Simulation summary

## Fe3CoMn2 (P3m1)
SCAN results
electronic density of states near the Fermi level (within about 0.2 eV): 1.216 states/eV per atom

## Al2AsPO8 (P222)
LDA results
remark: doubtful
direction-averaged hole mass mh (harmonic mean): 4.445 m_e

## CsO (Immm), +2% uniaxial strain along [001]
GLLB-SC results
direction-averaged hole mass mh (harmonic mean): 1.978 m_e

## alpha-TiNBr, uniaxial strain ∥ [001]: -3%
PBE+D3(BJ) results
elastic strain energy: 2.013 meV atom⁻¹
stress along the uniaxial loading direction (positive for tension): -1.158 GPa

## ordered Ga4Sn0.5Ge0.5O8 (P-1), under biaxial strain of -3% in the (010) plane
r²SCAN results
atomic volume: 11 Å³/atom

## VRhCd2 (Fm-3m)
PBEsol results
remark: doubtful
electronic density of states near the Fermi level (within about 0.2 eV): 1.299 states/eV per atom
⟨vF⟩: 1.343 10⁵ m/s

## ordered Ge0.5Si4.5C2 (Cm), under biaxial strain of +1% in the (100) plane
r²SCAN results
atomic volume: 14 Å³/atom

## A15 Mo3Si (Pm-3n)
PBEsol results
remark: doubtful: it includes the strain energy of another functional's geometry
enthalpy of formation: -0.4 eV atom⁻¹
measured: formation enthalpy -116.4 kJ/mol, or -0.3016 eV/atom (298 K, Knudsen effusion)

## HfZr2N3 (C2/m)
PBEsol results
atomic volume: 12 Å³/atom

## In (R-3m)
PBEsol+SOC results
electronic density of states near the Fermi level (within about 0.4 eV): 0.441 states/eV per atom

## Al2AsBi (P3m1)
PBEsol results
volumetric mass density: 5.164 g cm⁻³
mean distance to the closest neighbouring atom: 2.543 angstrom
lattice constant a: 4.234 angstrom
unit-cell parameter c: 6.998 angstrom
average Bi-site bond length (4 nearest neighbors): 2.686 angstrom

## LiV2O4 spinel, initial space group Fd-3m
MACE-MPA-0 (machine-learned potential) results
atomic volume: 11 Å³/atom
measured: volume 10.00 Å³/atom (295 K, diffraction)

## rock-salt LiCl
PET-OMAD-S (machine-learned potential) results
polycrystalline P-wave velocity: 5.484 km s⁻¹
transverse acoustic velocity vT in polycrystalline form: 3.283 km s⁻¹
Debye temperature (elastic): 427.1 K
measured: longitudinal speed of sound 5.256 km/s (rock salt, 295 K, Hill average of single-crystal constants, ultrasonic pulse), transverse speed of sound 3.058 km/s (NaCl structure, polycrystal, derived from elastic constants and density, VRH average), Debye temperature 422 K (calorimetric, limit T to 0 K)

## BaPbO3 (Imma)
PET-OMAD-S (machine-learned potential) results
remark: without LO-TO splitting
top zone-centre optical mode: 576 cm-1

## Zr2N2O (P21/m), under biaxial strain of -3% in the (001) plane
PBE0@PBE results
calculated direct band gap: 3.438 eV

## ordered TiS1.5Se0.5, two-dimensional crystal
LDA results
lattice constant a: 3.289 angstrom
b lattice parameter: 5.699 angstrom
mean distance to the closest neighbouring atom: 2.382 angstrom
distance between the outermost atomic planes: 3.121 angstrom
min. Ti–1NN distance: 2.337 angstrom
d_max from Ti to its first coordination shell: 2.579 angstrom

## InNO4 (P3221), -2% uniaxial strain along [11-20]
HSE06@PBE results
calculated bandgap energy: 3.4 eV

## MoTaAs3 (C2/m), uniaxial strain ∥ [100]: -1%
PBE results
lattice constant a: 13.36 angstrom
b lattice parameter: 3.358 angstrom
unit-cell parameter c: 9.731 angstrom
volumetric mass density: 9.129 g cm⁻³
mean distance to the closest neighbouring atom: 2.560 angstrom
min. Mo–1NN distance: 2.530 angstrom

## ZnSn5O6 (P4mm)
r2SCAN+D3(BJ) results
atomic volume: 17 Å³/atom

## cristobalite-like GeSe2 (I-42d), uniaxial strain ∥ [100]: -0.8%
LDA results
direction-averaged hole mass mh (harmonic mean): 0.373 m_e

## GeBi2STe3, two-dimensional crystal, uniaxial strain of +1.5% in the sheet plane, transverse to the shortest primitive vector
MACE-MPA-0 (machine-learned potential) results
elastic strain energy: 0.971 meV atom⁻¹
uniaxial membrane stress (negative in compression): 0.910 N/m

## IrSi (P213)
r²SCAN results
atomic volume: 13 Å³/atom
measured: IrSi (Pnma): volume 13.99 Å³/atom (diffraction)

## zinc-blende TiC, lattice fixed to that of TaC
rev-vdW-DF2 results
calculated direct band gap: 0.463 eV

## Li3NbS4 (P-43m), +0.75% biaxial strain in the (001) plane
PBEsol results
remark: without LO-TO splitting
top zone-centre optical mode: 482 cm-1